orthorhombic Pt₃Ag (Cmmm), -0.5% axial strain in the [001] direction | PBEsol | volume 15.2 Å³ per atom [measured: unstrained Pt3Ag (Pm-3m): volume 14.83 Å³/atom (diffraction)]
delta-WN (P6̄m2), (0001) plane strained biaxially by +2%, remaining dimensions unchanged | LDA | mean distance to the nearest neighbour 2.194 Å | shortest distance from N to its first shell of neighbours 2.194 Å | longest distance from N to its first shell of neighbours 2.194 Å
In4AsN3 (P-43m), +1.5% uniaxial strain along [001], other dimensions held | PBE | mean distance to the nearest neighbour 2.290 Å | shortest distance from As to its first shell of neighbours 2.530 Å | longest distance from As to its first shell of neighbours 2.530 Å
tetragonal ordered Mg₀.₅Zn₀.₅O (P4/mmm), (001) in-plane biaxial strain of -1.5% | PBE0@PBE | calculated smallest direct gap 5.360 eV [measured: Mg0.5Zn0.5O (alloy, P63mc): band gap 4.5 eV (film)]
orthorhombic MgSiAs₂O₈ (Amm2), -1% axial strain in the [010] direction | PBEsol | volume 11.3 Å³ per atom
BAlAsSb (R3m) | r²SCAN+D3(BJ) | hole mass (harmonic mean over directions) 0.222 m_e
monoclinic MgCd₂Se₃ (P2₁) | r2SCAN | shortest distance from Cd to its first shell of neighbours 2.652 Å | longest distance from Cd to its first shell of neighbours 2.662 Å
wurtzite InN | PBE | lowest optical phonon at the zone centre (negative if imaginary) 83.78 cm⁻¹
orthorhombic Ta₅TiC₆ (Cmmm) | RPBE | calculated band gap 0.00 eV
NbW2MoSe8 (Pmm2), +0.75% biaxial strain in the (010) plane | r²SCAN+D3(BJ) | energy relative to the unstrained cell 1.597 meV/atom | mean in-plane stress, positive in tension 1.646 GPa
tetragonal RbYCr₂O₆ (P4/mmm) | PBE | energy of formation -2.18 eV per atom
trigonal CaZnO₂ (P3m1) | HSE06@PBE | calculated band gap 3.25 eV
hexagonal AlSi₃ (P6̄m2) | LDA (remark: doubtful) | mean Fermi velocity 12.49 10⁵ m/s
Al2BN3, sheet, +2% biaxial strain in its plane | r2SCAN | ionization potential 5.55 eV
rhombohedral HfTaV₄ (R3̄m) | PBE | volume 15.8 Å³ per atom
AgNO3 (R-3c), on the lattice of NaNO3 | r2SCAN | mean distance to the nearest neighbour 1.483 Å | mean distance from the Ag site to its 6 nearest neighbours 2.363 Å